Calculated properties

| compound | space group | system | theory | calculated band gap [eV] | experiment |
|---|---|---|---|---|---|
| GaAs | - | pressurized to 2 GPa | GW (G0W0@PBE) | 1.23 | GaAs (sphalerite, F-43m) at ambient pressure: band gap = 1.43 eV (at Γ) |
| ordered Ge₀.₅Si₀.₅C | No. 115 | - | HSE06@PBE | 2.34 | - |
| ordered Sn₀.₂₅Si₀.₇₅ | No. 156 | (0001) biaxial strain, ε_∥ = -2.4%, ε_⊥ = 0 | RPBE | 0.00 | - |
| YSeH | No. 187 | +2.4% strain along [112̄0], no Poisson relaxation | GW (G0W0@PBE) | 2.28 | - |
| WMoIrPt | No. 25 | - | DFT-r2SCAN | 0.00 | - |
| Nb3Au | Pm-3n | - | vdW-DF-C09 | 0.00 | band gap = 0 eV (a metal, no gap) |
| t-ZrO₂ | - | uniaxial [110] strain of +2% | DFT (LDA) | 3.70 | unstrained ZrO2 (tetragonal, P42/nmc): band gap = 5.8 eV |
| delta-TiCu | P4/mmm | - | DFT-PBEsol | 0.00 | - |